{"formula": "F6Ga2K", "sg": "F-43m", "xc": "r²SCAN", "spin polarisation of the current, negative for the minority spin [%]": 0.00, "lowest plasma frequency of any direction [eV]": 2.88, "highest plasma frequency of any direction [eV]": 2.88, "resistivity times mean free path [10⁻¹⁶ Ω m²]": 32.6, "resistivity times mean free path, along the best axis [10⁻¹⁶ Ω m²]": 32.6, "resistivity times mean free path, along the worst axis [10⁻¹⁶ Ω m²]": 32.6}
{"formula": "2H-WTe2", "sg": "P63/mmc", "case": "temperature: 600, bands: hse06, carriers: electrons, doping: 19", "xc": "perturbation theory (r2SCAN)", "electronic permittivity, as AMSET was given it": 14.3}
{"formula": "HgNaPt", "sg": "F-43m", "xc": "r²SCAN", "shear modulus [GPa]": 17, "Young's modulus [GPa]": 46}
{"formula": "AlBeNO3Si", "sg": "P6_3/m", "xc": "r²SCAN", "lattice thermal conductivity along a at 300 K by the Boltzmann equation in r2SCAN [W/(m K)]": 24.92, "lattice thermal conductivity along b at 300 K by the Boltzmann equation in r2SCAN [W/(m K)]": 24.92, "lattice thermal conductivity along c at 300 K by the Boltzmann equation in r2SCAN [W/(m K)]": 97.97, "free path beyond which half of the heat is carried at 300 K by the Boltzmann equation in r2SCAN [nm]": 106.1, "mean lattice thermal conductivity with one isotope of each element at 300 K by the Boltzmann equation in r2SCAN [W/(m K)]": 49.60, "share of the heat-carrying phonons' scattering that is by four-phonon collisions at 300 K by the Boltzmann equation in r2SCAN [%]": 3.0}
{"formula": "AuCsZn2", "sg": "R3m", "xc": "the RPA on the volume (on r2SCAN's orbitals)", "volume by the RPA [Å³ per atom]": 28.83}
{"formula": "ZnAlON", "sg": "R3m", "case": "temperature: 300, grain: 2", "xc": "Boltzmann equation in r2SCAN", "mean lattice thermal conductivity at 300 K by the Boltzmann equation in r2SCAN [W/(m K)]": 49.12, "lattice thermal conductivity in its worst direction at 300 K by the Boltzmann equation in r2SCAN [W/(m K)]": 42.45, "ratio of the best direction's lattice thermal conductivity to the worst's at 300 K by the Boltzmann equation in r2SCAN": 1.24, "mean width of the phonons, as a share of their frequency, at 300 K by the Boltzmann equation in r2SCAN [%]": 0.59, "share of the lattice thermal conductivity that is tunnelling between modes at 300 K by the Boltzmann equation in r2SCAN [%]": 0.45, "mean lattice thermal conductivity in grains of 2 nm at 300 K by the Boltzmann equation in r2SCAN [W/(m K)]": 2.87}
{"formula": "InPt2SbSe2", "sg": "P2_1", "xc": "r²SCAN", "density [g/cm³]": 10.30, "energy above competing phases [meV/atom]": -9, "cohesive energy [eV/atom]": 4.12, "states at Fermi level [per eV per atom]": 0.10}
{"formula": "Mg2N3Ta", "sg": "Cmc2_1", "xc": "r²SCAN", "lattice thermal conductivity along a at 300 K by the Boltzmann equation in r2SCAN [W/(m K)]": 31.37, "lattice thermal conductivity along b at 300 K by the Boltzmann equation in r2SCAN [W/(m K)]": 32.29, "lattice thermal conductivity along c at 300 K by the Boltzmann equation in r2SCAN [W/(m K)]": 37.59, "free path beyond which half of the heat is carried at 300 K by the Boltzmann equation in r2SCAN [nm]": 185.1, "mean lattice thermal conductivity with one isotope of each element at 300 K by the Boltzmann equation in r2SCAN [W/(m K)]": 34.48, "share of the heat-carrying phonons' scattering that is by four-phonon collisions at 300 K by the Boltzmann equation in r2SCAN [%]": 2.2}
{"formula": "Cs3NiO3", "sg": "P21/c", "case": "temperature: 300", "xc": "Boltzmann equation in PET-OMat, on a structure that the potential relaxed and DFT didn't", "mean width of the phonons, as a share of their frequency, at 300 K by the Boltzmann equation in a learned potential [%]": 8.78}
{"formula": "Al3GaN4", "sg": "Pm", "xc": "HSE06", "theoretical band gap [eV]": 4.9, "experiment": "Al0.75Ga0.25N (alloy, wurtzite, P63mc): band gap = 5.25 eV (film, 300 K, deep-UV photoluminescence)"}
{"formula": "Bi4CuIr3Rh4Se8SnTe3", "sg": "R3", "xc": "r2SCAN+rVV10", "net moment [μB per atom]": 0.0}
{"formula": "AlCr2Nb3O12(31-1) slab", "sg": "P2/c", "xc": "r²SCAN", "surface energy [J/m²]": 1.1}
{"formula": "K3NaMg2Si2O8", "sg": "P-4", "xc": "HSE06", "theoretical band gap [eV]": 5.9}
{"formula": "CdCs2Se4Si", "sg": "Pca2_1", "xc": "r2SCAN+rVV10", "net moment [μB per atom]": 0.0}
{"formula": "LiHgTaS4", "sg": "I-4", "xc": "r2SCAN+rVV10", "energy of formation [eV per atom]": -0.9}
{"formula": "GaS", "sg": "R-3m", "xc": "r2SCANh", "theoretical least direct gap [eV]": 2.78, "density [g/cm³]": 3.73, "energy above competing phases [meV/atom]": 5, "experiment": "GaS (3-layer polytype, R-3m): band gap = 2.55 eV (film, room-temperature photoluminescence); GaS (hexagonal (lamellar), P63/mmc): density = 3.86 g/cm³"}
{"formula": "Ca4RhH12", "sg": "Im-3m", "xc": "r²SCAN", "volume [Å³ per atom]": 10}
{"formula": "AsHo3SSe", "sg": "Imm2", "xc": "r2SCAN+rVV10", "remark": "4f moments left out", "net moment [μB per atom]": 0.0}
{"formula": "1T-MoS2(0001) slab", "sg": "P-3m1", "xc": "r2SCAN+rVV10", "surface energy [J/m²]": 0.2}
{"formula": "CoFe4Ge2", "sg": "R-3m", "xc": "r²SCAN", "density [g/cm³]": 8.37, "energy above competing phases [meV/atom]": 100, "cohesive energy [eV/atom]": 4.45, "states at Fermi level [per eV per atom]": 0.53}
{"formula": "WRh2", "sg": "Cmcm", "xc": "r²SCAN", "volume [Å³ per atom]": 14}
{"formula": "AgGaTeS", "sg": "Pna21", "case": "temperature: 300", "xc": "r²SCAN", "lattice thermal conductivity along c at 300 K by the Boltzmann equation in r2SCAN [W/(m K)]": 1.22}
{"formula": "Bi8Cu3LiTe2", "sg": "R3m", "xc": "r2SCAN+rVV10", "net moment [μB per atom]": 0.0}
{"formula": "B2HfO5", "sg": "Fdd2", "xc": "r²SCAN", "volume [Å³ per atom]": 8}